Simulation summary

compound	space group	system	functional	theoretical smallest direct gap [eV]	experimental value
KLiTe	P4/nmm	-	GGA-PBEsol	2.471	-
FeSi-type OsSi	-	-	r²SCAN	0.674	band gap 0.34 eV (direct)
rock-salt CaSe	Fm-3m	+2.25% uniaxial strain along [001], other dimensions held	HSE	4.080	unstrained CaSe (NaCl type, Fm-3m): smallest direct gap 4.9 eV (single crystal, 2 K, direct gap at X point)
2H-SiC	P63mc	+1% biaxial strain in the (0001) plane	GFN1-xTB (tight binding)	4.262	unstrained SiC (cubic, F-43m): smallest direct gap 6.0 eV (300 K)
half-Heusler NiTiSi	-	-	GGA-PBE	1.318	-
MgZnSe2	P3m1	-1.5% biaxial strain in the (0001) plane	revTPSS	1.909	-
Ga2PAs	P-4m2, tetragonal	-	GGA-PBEsol	1.056	GaP0.5As0.5 (alloy, F-43m): smallest direct gap 2.04 eV (polycrystal, 1e+17 carriers per cm³, 300 K, electroreflectance)
zinc blende CdTe	-	(001)-plane biaxial strain: +2.4%	GW (G₀W₀@PBE)	1.237	unstrained CdTe (zincblende, F-43m): band gap 1.56 eV (300 K)
GeSi3	P-4m2, tetragonal	(110)-plane biaxial strain: +1.2%	PBE0	2.084	-
YAlN2	P3m1	-	HSE06@PBE	3.581	-
zinc-blende ZnSe	F-43m	-1% biaxial strain in the (001) plane	HSE06@PBE	2.401	unstrained ZnSe (F-43m): band gap 2.67 eV (300 K, direct)
BN	P-6m2, hexagonal	(0001) plane strained biaxially by -4.5%, remaining dimensions unchanged	r²SCAN	5.526	BN (hexagonal (layered), P63/mmc): smallest direct gap 6.42 eV (film, 300 K, photocurrent excitation spectroscopy)
cubic perovskite MgCsF3	-	-	HSE06@PBE	9.108	-
magnesium cadmium selenide (MgCdSe2)	R3m, rhombohedral	using the MgZnSe2 cell parameters	LDA	1.674	-
cesium sodium yttrium chloride (Cs2NaYCl6)	Fm-3m, cubic	-	TASK	6.722	-
BAlP2	P-4m2, tetragonal	-	GLLB-SC	1.077	-